Computed values

At the r2SCAN+rVV10 level, Ca3MgTe4 (No. 65) shows a volume of 30.5 Å^3/atom.

According to DFT-r2SCAN, FeCo3Ir4 (No. 139) has a volume of 12.8 Å^3/atom.

At the r2SCAN+rVV10 level, Y8P3Te3Se (No. 166) shows a volume of 26.6 Å^3/atom.

At the DFT-r2SCAN level, PdGe14Si17 (No. 6) shows a volume of 21.1 Å^3/atom.

According to r2SCAN+U, SrLaNiO4 (No. 63) has a volume of 13.0 Å^3/atom.

According to r2SCAN+U+rVV10, TlGeVBr6 (No. 149) has a volume of 32.1 Å^3/atom.

According to DFT-r2SCAN, ZrIn (No. 141) has a volume of 22.5 Å^3/atom.

At the r2SCAN+rVV10 level, Ba2SrLaS4 (No. 10) shows a volume of 28.9 Å^3/atom.

According to r2SCAN+rVV10, Cd2GeI6 (No. 166) has a volume of 35.8 Å^3/atom.

According to DFT-r2SCAN, AuSc7S5 (No. 63) has a volume of 18.7 Å^3/atom.

According to DFT-r2SCAN, CoNi4 (I4/m) has a volume of 10.5 Å^3/atom.

At the r2SCAN+rVV10 level, CsBa2YI8 (No. 10) shows a volume of 50.9 Å^3/atom.

According to DFT-r2SCAN, La3Ni2Cu3 (Cmcm) has a volume of 21.2 Å^3/atom.

At the r2SCAN+rVV10 level, Nd4S3Br6 (No. 15) shows a volume of 27.7 Å^3/atom. In experiments on it, the volume is 27.52 Å³/atom (diffraction).

According to r2SCAN+rVV10, AgPbUS4 (Imma) has a volume of 24.1 Å^3/atom.

According to DFT-r2SCAN, ScRhPd2 (No. 123) has a volume of 15.4 Å^3/atom.

At the DFT-r2SCAN level, ScPd7Te2 (I4/mmm) shows a volume of 18.2 Å^3/atom.

At the DFT-r2SCAN level, Gd2W3O12 (Pba2) shows a volume of 17.3 Å^3/atom.

At the DFT-r2SCAN level, Ti6PtC4 (No. 63) shows a volume of 12.0 Å^3/atom.

At the r2SCAN+U level, BaMn2(PO4)2 (No. 142) shows a volume of 12.2 Å^3/atom.

According to DFT-r2SCAN, La2CuMnS5 (No. 36) has a volume of 20.8 Å^3/atom.

According to r2SCAN+rVV10, barium arsenide (No. 167) has a volume of 43.4 Å^3/atom.

At the r2SCAN+rVV10 level, Fr3Cu2Cl6 (No. 139) shows a volume of 30.2 Å^3/atom.

According to DFT-r2SCAN, SrAg3Ge2 (No. 12) has a volume of 21.2 Å^3/atom.

At the DFT-r2SCAN level, LiCuZn6 (No. 25) shows a volume of 13.4 Å^3/atom.

According to r2SCAN+rVV10, K2BiScTe4 (No. 10) has a volume of 34.3 Å^3/atom.

At the DFT-r2SCAN level, Zn3Ga4Al (No. 166) shows a volume of 17.4 Å^3/atom.

At the DFT-r2SCAN level, LiRuPdSi (No. 216) shows a volume of 12.2 Å^3/atom.

At the r2SCAN+rVV10 level, C20H22O4 (No. 5) shows a volume of 8.8 Å^3/atom. As measured, it has a volume of 9.49 Å³/atom (200 K, diffraction).

At the DFT-r2SCAN level, PuSiPO (No. 26) shows a volume of 18.7 Å^3/atom.

According to r2SCAN+U, KTlWF6 (No. 163) has a volume of 19.6 Å^3/atom.

At the r2SCAN+rVV10 level, La3YSb2 (Immm) shows a volume of 31.9 Å^3/atom.